{"formula": "Mg6TaO8", "sg": "Cmme", "xc": "r²SCAN", "K0 [GPa]": 165}
{"formula": "Ti2Bi2O7", "sg": "#92", "case": "(113)-oriented surface", "xc": "r²SCAN", "surface formation energy [J m⁻²]": 0.84}
{"formula": "IrRu2ReSi6", "sg": "#60", "xc": "r²SCAN", "K0 [GPa]": 214}
{"formula": "InAl3As4", "sg": "P-43m", "xc": "r²SCAN", "G-modulus [GPa]": 40, "elastic modulus [GPa]": 101}
{"formula": "SiB4As3", "sg": "#215", "xc": "r²SCAN+rVV10", "theoretical bandgap [eV]": 0.00}
{"formula": "MgLi2F4", "sg": "#166", "xc": "HSE", "maximum phonon frequency ω_max at Γ (HSE06, no NAC) [cm-1]": 522, "IR intensity of the strongest mode (HSE06) [km/mol per formula unit]": 759, "ΣI_IR/V (all modes, HSE06) [km/mol per Å³]": 27.48, "HSE06-calculated ratio of the strongest infrared line's strength to the summed strength of all lines [%]": 38}
{"formula": "R-Nb2O5", "sg": "#12", "case": "temperature: 300", "xc": "Boltzmann equation in r²SCAN", "average κL at 300 K (BTE, r2SCAN) [W m-1 K-1]": 9.42, "lattice thermal conductivity along the least conductive direction at 300 K (r2SCAN) [W m-1 K-1]": 7.06, "ratio of the largest to the smallest principal lattice thermal conductivity at 300 K calculated with r2SCAN": 1.5, "mode-averaged phonon linewidth normalized by frequency at 300 K with the r2SCAN meta-GGA [%]": 2.6, "relative coherence contribution to the lattice thermal conductivity at 300 K (BTE, r2SCAN) [%]": 4.00, "measured": "Nb2O5 (amorphous): thermal conductivity 1.1 W/(m K) (film, 298 K, after heating to 500 C, picosecond thermoreflectance)"}
{"formula": "Sn2GeSi", "sg": "#186", "xc": "r²SCAN", "formation energy from the elements [eV per atom]": 0.09}
{"formula": "Al3RuMn5B6", "sg": "#38", "xc": "r²SCAN", "largest atomic magnetic moment [Bohr magnetons]": 2.36, "volume magnetization μ0M [T]": 0.00, "magnitude of the spin polarisation of the Fermi-level density of states [%]": 0.00, "FM stabilisation energy against the most favourable competing order [meV per magnetic atom]": -139}
{"formula": "Si2As2Te5", "sg": "#164", "xc": "r²SCAN+D4", "density ρ [g/cm3]": 5.90, "ΔE vs. competing phases [meV/atom]": 186, "D(EF) [per eV per atom]": 0.06}
{"formula": "NiMg4O5", "sg": "#71", "case": "temperature: 300", "xc": "Boltzmann equation in PET-OMat, on a structure that the potential relaxed and DFT didn't", "relative weight of the Wigner coherence term in κ_lat at 300 K (BTE with an ML interatomic potential) [%]": 3.45, "four-phonon scattering rate normalized to the total rate for heat-carrying phonons at 300 K (BTE with MLP force constants) [%]": 7.0, "phonon MFP at 50% of cumulative κL at 300 K from the Boltzmann transport equation with an MLIP [nm]": 59.1, "a-axis lattice thermal conductivity at 300 K (BTE, machine-learned potential) [W m-1 K-1]": 28.57, "lattice contribution to the thermal conductivity along b at 300 K (Boltzmann transport, ML interatomic potential) [W m-1 K-1]": 21.39, "c-axis κ_lat at 300 K from Boltzmann transport with a machine-learned force field [W m-1 K-1]": 20.12}
{"formula": "InAs2O6", "sg": "#162", "xc": "r²SCAN+rVV10", "magnetization M [Bohr magnetons per atom]": 0.00}
{"formula": "Re2CaO8", "sg": "#147", "xc": "r²SCAN0", "theoretical lowest direct bandgap [eV]": 7.01, "density ρ [g/cm3]": 4.97, "ΔE vs. competing phases [meV/atom]": -163, "measured": "Re2CaO8 (phase not stated): density 4.94 g/cm³"}
{"formula": "CdNa4P2", "sg": "#5", "xc": "r²SCAN+rVV10", "density ρ [g/cm3]": 2.86, "energy of cohesion [eV per atom]": 2.29}
{"formula": "Li2O", "sg": "Pn-3m", "xc": "r²SCAN", "volume per atom [Å³/atom]": 11.8, "measured": "Li2O (Fm-3m): volume 8.19 Å³/atom (diffraction)"}
{"formula": "ScHO", "sg": "#62", "xc": "Boltzmann equation in the hybrid HSE06", "relative weight of the Wigner coherence term in κ_lat at 300 K (BTE with the HSE06 hybrid functional) [%]": 3.76, "lattice thermal conductivity anisotropy ratio κ_max/κ_min at 300 K (BTE, HSE06)": 1.15, "phonon thermal conductivity κph in the direction where it is lowest, from the Boltzmann equation with HSE06 at 300 K [W m-1 K-1]": 8.57, "mode-averaged relative phonon linewidth ⟨Γ/ω⟩ (HSE06 + BTE, 300 K) [%]": 2.57, "κl,avg (HSE06, T = 300 K) [W m-1 K-1]": 9.3}
{"formula": "AuPdAgO4", "sg": "#26", "case": "temperature: 300", "xc": "Boltzmann equation in PET-MAD, on a structure that the potential relaxed and DFT didn't", "average κL at 300 K (MLIP, BTE) [W m-1 K-1]": 15.44, "κL along the highest-κL direction (BTE, MLIP, 300 K) [W m-1 K-1]": 33.21, "smallest eigenvalue of κ_lat (ML potential, phonon BTE, T = 300 K) [W m-1 K-1]": 2.89, "anisotropy factor κ_lat(max)/κ_lat(min) at T = 300 K from the BTE with MLIP force constants": 11.49, "isotropic average of κl at 300 K in the absence of isotopic disorder (MLFF-based Boltzmann transport calculation) [W m-1 K-1]": 15.86, "average phonon linewidth as a percentage of frequency at 300 K from a BTE calculation with a machine learning potential (MLP) [%]": 0.90}
{"formula": "Bi3Sm8O9", "sg": "#119", "xc": "r²SCAN", "smallest principal value of ħω_p [eV]": 0.01, "intermediate-to-maximum principal plasma frequency ratio": 1, "fraction of incident solar radiation absorbed by a flat surface [%]": 53, "luminous transmittance in daylight (10 nm film) [%]": 94, "localised surface plasmon Q factor (−ε1/ε2) for 633 nm light": 0.00, "reflectance at 633 nm [%]": 49}
{"formula": "Ba4Pb3Ti4Nb4O24", "sg": "P-42m", "xc": "Meep, on r²SCAN", "wire-grid polarizer extinction ratio at 248 nm [dB]": 42.7, "pass-axis transmittance of the wire grid at 248 nm [%]": 41}
{"formula": "UNbO5", "sg": "Pbcm", "xc": "HSE", "theoretical lowest direct bandgap [eV]": 3.14}
{"formula": "Ni2K5O4F", "sg": "#129", "xc": "HSE", "maximum phonon frequency ω_max at Γ (HSE06, no NAC) [cm-1]": 913}
{"formula": "NiMgLi3O2F3", "sg": "#129", "xc": "r²SCAN", "density ρ [g/cm3]": 3.73, "ΔE vs. competing phases [meV/atom]": 18, "energy of cohesion [eV per atom]": 4.66}
{"formula": "Cd2RbCsBr6", "sg": "#155", "case": "(01-18)-oriented surface", "xc": "r²SCAN+rVV10", "surface formation energy [J m⁻²]": 0.27}
{"formula": "Ba2Pb3O8", "sg": "C2/m", "case": "temperature: 300", "xc": "r²SCAN", "lattice contribution to the thermal conductivity at 300 K, maximized over direction (Boltzmann equation, r2SCAN functional) [W m-1 K-1]": 5.45, "κL (avg., isotopically pure, 300 K, r2SCAN-BTE) [W m-1 K-1]": 4.57, "r2SCAN BTE 4ph share of heat-carrying phonon scattering at T = 300 K [%]": 4.3, "cutoff MFP giving half of the total lattice thermal conductivity at 300 K by the BTE with the r2SCAN meta-GGA [nm]": 59.8, "κL along a at 300 K (BTE, r2SCAN) [W m-1 K-1]": 3.91, "lattice thermal conductivity along the b axis at 300 K (BTE, r2SCAN) [W m-1 K-1]": 4.47}